Calculated properties

## A15 columbium
r2SCAN results
volume: 18.5 Å^3/atom
measured: Nb (Im-3m): volume = 18.56 Å³/atom (diffraction)

## CaCr2O5 (space group P2_1/m, no. 11), keeping the SrCr2O5 lattice
HSE06 results
maximum spin magnetic moment on a single atom: 1.686 μ_B

## Ag3TaS3Te (space group R3m, no. 160)
PBEsol results
remark: doubtful
electron effective mass: 0.65 mₑ

## HfTi7O16 (space group P1, no. 1), +2% uniaxial deformation along [001]
PET-MAD-S 1.6 (machine-learned potential) results
volume: 11.1 Å^3/atom